{"formula": "CdCl₂", "sg": "R-3m", "case": "+0.75% biaxial strain parallel to (0001)", "xc": "r2SCAN+D3(BJ)", "a-axis lattice constant [Å]": 3.871, "lattice parameter c [Å]": 17.25, "density [g cm⁻³]": 4.082, "mean distance to the closest neighbouring atom [Å]": 2.648, "shortest Cl–neighbor distance in the first coordination shell [Å]": 2.648, "longest Cl–X distance (X = first-shell neighbor) [Å]": 2.648, "experiment": "unstrained CdCl2 (C19, R-3m): a = 3.86, c = 17.5 Å, density 4.047 g/cm³"}
{"formula": "tetradymite-type Sb2SeTe2", "sg": "R-3m", "xc": "SevenNet-0+D3(BJ) (machine-learned potential)", "remark": "without LO-TO splitting", "maximum zone-center phonon frequency (no LO-TO splitting) [cm⁻¹]": 176, "experiment": "highest zone-centre phonon 168 cm⁻¹ (rhombohedral tetradymite-type, 300 K, polarised micro-Raman)"}
{"formula": "ZrPt6Si6", "sg": "P6/mmm", "xc": "PBEsol", "volume [Å³ per atom]": 15.4}
{"formula": "Pd₄Se", "sg": "P-42₁c", "case": "+1% biaxial strain parallel to (001)", "xc": "PET-OMAD-S (machine-learned potential)", "E(ε) − E(0) [meV/atom]": 1.549, "mean biaxial stress (tension positive) [GPa]": 1.623}
{"formula": "In3NAs2", "sg": "P3m1", "xc": "SCAN", "density of states within about 0.2 eV of the Fermi energy [states/eV per atom]": 0.115}
{"formula": "VMoO₃F₂", "sg": "Cmcm", "xc": "PBE+U", "formation enthalpy [eV per atom]": -2.46}
{"formula": "CuCl₂", "case": "freestanding sheet, uniaxial strain εyy = -1.5%, y in-plane and ⊥ shortest lattice vector", "xc": "PBE", "remark": "doubtful", "E_vac − E_CBM [eV]": 6.37}
{"formula": "NiAgMn₆", "sg": "P4/mmm", "xc": "MACE-MPA-0 (machine-learned potential)", "frequency of the lowest Γ-point optical mode (negative values denote imaginary frequencies) [cm⁻¹]": 97.47}
{"formula": "ZrPtS4", "sg": "P2/m", "xc": "rev-vdW-DF2", "volume [Å³ per atom]": 20.3}
{"formula": "MnP-type NiSi", "sg": "Pnma", "case": "5 GPa", "xc": "TPSS", "density of states within about 0.2 eV of the Fermi energy [states/eV per atom]": 0.241}
{"formula": "Ni₃Co₃FeMn", "sg": "P-4m2", "xc": "PBEsol", "remark": "doubtful: two programs disagree under PBEsol", "degree of spin polarisation around EF [%]": -3.40}
{"formula": "NbHfSe₄", "sg": "P2/m", "case": "2 GPa", "xc": "r2SCAN+D3(BJ)", "volume [Å³ per atom]": 22.2}
{"formula": "GeSc₂Se₂Te₂", "sg": "C2", "case": "Imm2 ordering", "xc": "PET-OMAD-S (machine-learned potential)", "volume [Å³ per atom]": 25.4}
{"formula": "NbZrF₆", "sg": "Fm-3m", "xc": "LDA", "density of states within about 0.2 eV of the Fermi energy [states/eV per atom]": 0.892}
{"formula": "Pt₆CoMn", "sg": "Pmm2", "xc": "MACE-MPA-0 (machine-learned potential)", "B0 [GPa]": 211}
{"formula": "InCuTe₂", "sg": "R3m", "case": "-1.6% biaxial strain parallel to (0001)", "xc": "PET-OMAD-S (machine-learned potential)", "volume [Å³ per atom]": 28.9, "experiment": "unstrained InCuTe2 (I-42d): volume 29.33 Å³/atom (diffraction)"}
{"formula": "L12 Au₃Pd", "sg": "Pm-3m", "xc": "revPBE", "computed bandgap energy [eV]": 0.00}
{"formula": "CrZrCN", "sg": "R3m", "case": "-0.5% biaxial strain in the (0001) plane", "xc": "SevenNet-0 (machine-learned potential)", "remark": "not the ground state", "E(ε) − E(0) [meV/atom]": 0.653, "mean biaxial stress (tension positive) [GPa]": -1.932}
{"formula": "CoFe₂Pd", "sg": "P3m1", "xc": "MACE-MPA-0 (machine-learned potential)", "single-crystal elastic constant C44 [GPa]": 38.45, "Hill-averaged Poisson ratio": 0.379, "longitudinal acoustic velocity (polycrystalline average) [km s⁻¹]": 4.952, "vt (polycrystal) [km s⁻¹]": 2.189, "Debye temperature ΘD from the average sound velocity [K]": 313.4}
{"formula": "hexagonal NiS", "case": "ε_[1-100] = +0.75%, uniaxial", "xc": "PBE", "a-axis lattice constant [Å]": 3.464, "lattice parameter c [Å]": 5.186, "density [g cm⁻³]": 5.627, "mean distance to the closest neighbouring atom [Å]": 2.372, "shortest Ni–neighbor distance in the first coordination shell [Å]": 2.372, "longest Ni–X distance (X = first-shell neighbor) [Å]": 2.593, "experiment": "unstrained NiS (NiAs type, P63/mmc): density 5.5 g/cm³; unstrained NiS (β, B8, P63/mmc): a = 3.42, c = 5.3 Å"}
{"formula": "Ti₂Hf₂CN₃", "sg": "R-3m", "case": "ε_[0001] = +4.5%, uniaxial", "xc": "PBE", "density of states within about 0.2 eV of the Fermi energy [states/eV per atom]": 0.357, "E(ε) − E(0) [meV/atom]": 26.24, "tension-positive uniaxial stress [GPa]": 17.09}
{"formula": "TiNb₃N₄", "sg": "P-6m2", "xc": "PET-OMat-S (machine-learned potential)", "volume [Å³ per atom]": 10.8}
{"formula": "TiZrBa₂O₆", "sg": "Fm-3m", "xc": "PBEsol", "remark": "doubtful: it includes the strain energy of another functional's geometry", "structural energy difference relative to the P4/mmm form [meV/atom]": -12.45}
{"formula": "ScBN₂", "sg": "Pmmn", "xc": "SevenNet-0 (machine-learned potential)", "remark": "doubtful: it includes the strain energy of another functional's geometry", "formation enthalpy [eV per atom]": -0.94}
{"formula": "GaLiGe", "sg": "P6₃mc", "case": "+2% biaxial strain parallel to (0001)", "xc": "AM05", "computed bandgap energy [eV]": 0.00}
{"formula": "Pt₈PI", "sg": "P-4", "xc": "PBE", "volume [Å³ per atom]": 16.9}
{"formula": "SnIn₂ZnO₆", "sg": "P-6m2", "case": "15 GPa", "xc": "HSE06", "computed bandgap energy [eV]": 0.37}
{"formula": "ZnCl₂", "sg": "P4₂/nmc", "xc": "r2SCAN+D3(BJ)", "B0 [GPa]": 22, "experiment": "ZnCl2 (distorted CdI2 type): bulk modulus 45 GPa (high-pressure phase)"}
{"formula": "PbMgLi₂", "sg": "Fm-3m", "xc": "PBE+SOC", "density of states within about 0.2 eV of the Fermi energy [states/eV per atom]": 0.262, "avg. Fermi velocity vF [10⁵ m/s]": 8.006}
{"formula": "Al₂PAs", "sg": "P-4m2", "case": "constrained to the Ga₂PAs lattice", "xc": "PBEsol", "frequency of the lowest Γ-point optical mode (negative values denote imaginary frequencies) [cm⁻¹]": 82.11}
{"formula": "RuTaCN", "sg": "R3m", "xc": "PBEsol", "volume [Å³ per atom]": 10.6}
{"formula": "chalcopyrite AlAgSe₂", "case": "-1.5% biaxial strain parallel to (110)", "xc": "PBE+D3(BJ)", "volume [Å³ per atom]": 24.1, "experiment": "unstrained AlAgSe2 (I-42d): volume 23.83 Å³/atom (diffraction)"}